DFT results

Formula, Symmetry, System, experiment, Theory, Remark, Result
orthorhombic TcLiB₄, "Immm, No. 71", -, -, r2SCAN meta-GGA, -, net magnetic moment 0.00 μB/atom
rock-salt BaS, Fm-3m, -, band gap = 3.78 eV, HSE06 hybrid DFT, -, calculated band gap 3.14 eV
SnSe, Cmc21, -, -, r2SCAN+rVV10, -, calculated Kane energy of the transition across the least direct gap 3.41 eV
tetragonal CdAg₄Pt₄, "I4/mmm, No. 139", -, -, anisotropic Eliashberg theory in PBEsol, -, superconducting temperature by anisotropic Eliashberg theory 0.0 K
cubic MgY₃O, "Pm3̄m, No. 221", -, -, "PET-OMat, quasi-harmonic to first order, on a structure that the potential relaxed and DFT didn't", -, mean linear thermal expansion at 300 K by a learned potential 12.1 10⁻⁶/K; mean linear thermal expansion from 300 to 1000 K by a learned potential 12.9 10⁻⁶/K; mean Grüneisen parameter at 300 K by a learned potential 1.38; thermal pressure coefficient at 300 K by a learned potential 2.33 MPa/K; thermal expansion along a at 300 K by a learned potential 12.1 10⁻⁶/K; thermal expansion along b at 300 K by a learned potential 12.1 10⁻⁶/K
trigonal ZnCdMgP₂, "P3m1, No. 156", -, -, r2SCAN meta-GGA, -, density 4.41 g/cm³; energy above competing phases 28 meV/atom; cohesive energy 2.61 eV/atom
tetragonal CaSbTe₂, "P4/mmm, No. 123", -, -, DFT (PBEsol), -, calculated band gap 0.00 eV
RbHSe, P21/m, -, -, r2SCAN+rVV10, -, net magnetic moment 0.00 μB/atom
HfOsSi, Pnma, -, -, r2SCAN meta-GGA, -, net magnetic moment 0.00 μB/atom
monoclinic ZnTeO₃, "P2₁/c, No. 14", -, "ZnTeO3 (Pbca): density = 5.31 g/cm³ (experimental, not X-ray density)", r2SCAN meta-GGA, -, density 5.42 g/cm³; energy above competing phases 10 meV/atom; cohesive energy 3.77 eV/atom
orthorhombic Al₅SbAs₄, "Imm2, No. 44", -, -, r2SCAN+rVV10, -, formation energy -0.52 eV/atom
PbLa2Se4, I-42d, -, PbLa2Se4 (I-43d): band gap = 1.26 eV (p-type), r2SCAN+rVV10, -, calculated band gap 2.13 eV
rhombohedral NaKCl₂, "R3̄m, No. 166", gap: G0W0, -, the Bethe-Salpeter equation (on r2SCAN's bands), -, binding energy of the lowest singlet exciton by the Bethe-Salpeter equation 1.068 eV; height of the first bright exciton above the lowest singlet 0.000 meV; total oscillator strength of the first bright exciton 3.73 per nm³; best-polarised oscillator strength of the first bright exciton 11.2 per nm³; height of the lowest singlet exciton above the lowest triplet 147.4 meV
tetragonal PdCs₂Cl₅, "I4/mmm, No. 139", -, -, r2SCAN+rVV10, -, net magnetic moment 0.00 μB/atom
NaBaP, P4/nmm, -, -, r2SCAN meta-GGA, -, electronic permittivity 7.71
anatase TiO₂, -, temperature: 300, "TiO2 (anatase, I41/amd): thermal conductivity = 5.7 W/(m K) (300 nm polycrystalline sputtered film, through-thickness, electrical conductivity below 3 S/m, pulsed light heating thermoreflectance)", Boltzmann equation in r2SCAN, -, "mean lattice thermal conductivity in r2SCAN at 300 K 10.3 W/(m K); lattice thermal conductivity in its worst direction at 300 K by the Boltzmann equation in r2SCAN 7.11 W/(m K); ratio of the best direction's lattice thermal conductivity to the worst's at 300 K by the Boltzmann equation in r2SCAN 1.67; mean width of the phonons, as a share of their frequency, at 300 K by the Boltzmann equation in r2SCAN 3.8 %; share of the lattice thermal conductivity that is tunnelling between modes at 300 K by the Boltzmann equation in r2SCAN 6 %"
orthorhombic Tl₂AsF₅, "Fmm2, No. 42", -, -, G₀W₀@r2SCAN (with r2SCAN's spin-orbit coupling added), -, calculated least direct gap by G0W0 with spin-orbit coupling 5.75 eV; calculated excess of the least direct gap over the band gap by G0W0 with spin-orbit coupling 0.15 eV
triclinic SnPbF₆, "P1, No. 1", NSP calculation, -, r2SCAN meta-GGA, -, volume 14.2 Å³/atom
rhombohedral CrTlSe₂, "R3̄m, No. 166", -, -, HSE06 hybrid DFT, -, calculated band gap 0.00 eV
orthorhombic SiSe2, Ibam, -, -, r2SCAN+rVV10, -, calculated least direct gap 2.22 eV
monoclinic AlCaSiN₃, "Cm, No. 8", -, "AlCaSiN3 (alloy, Cmc21): band gap = 5.0 eV", HSE06 hybrid DFT, -, calculated least direct gap 4.77 eV
orthorhombic Al₂SrBaSi₂, "Pmm2, No. 25", -, -, r2SCAN meta-GGA, -, volume 26.5 Å³/atom
orthorhombic NbK₃O₄, "Pmn2₁, No. 31", -, -, r2SCAN meta-GGA, -, bulk modulus 31 GPa; shear modulus 8 GPa; Young's modulus 22 GPa
monoclinic GaCsO₂, "C2/c, No. 15", -, -, r2SCAN meta-GGA, -, volume 21.7 Å³/atom
cubic ScLi, "Pm3̄m, No. 221", -, -, r2SCAN+rVV10, -, net magnetic moment 0.00 μB/atom
trigonal ScAgS₂, "P3̄m1, No. 164", -, -, r2SCAN+rVV10, -, volume 19.0 Å³/atom
Na2HgSe2, Ibam, -, -, "r2SCAN, of the electrons alone, at long wavelengths", -, birefringence 0.331; refractive index 2.398
CaNiPt2Al2, Cmmm, -, -, r2SCAN meta-GGA, -, density 9.06 g/cm³; energy above competing phases 36 meV/atom; cohesive energy 5.16 eV/atom; states at Fermi level 0.26 per eV per atom
NaIF4, I4/mcm, -, -, r2SCAN meta-GGA, without LO-TO splitting, highest zone-center phonon frequency 501 cm-1
tetragonal Ga₅ZnZr₂, "I4/mmm, No. 139", -, -, r2SCAN meta-GGA, -, volume 16.8 Å³/atom
Hg2NbCl7, Cc, "temperature: 300, bands: hse06, carriers: holes, doping: 19", -, perturbation theory (r2SCAN), -, "electronic permittivity, as AMSET was given it 4.5"
NaZnP, P4/nmm, -, -, "r2SCAN, of the electrons alone, at long wavelengths", -, refractive index 2.800; birefringence 0.454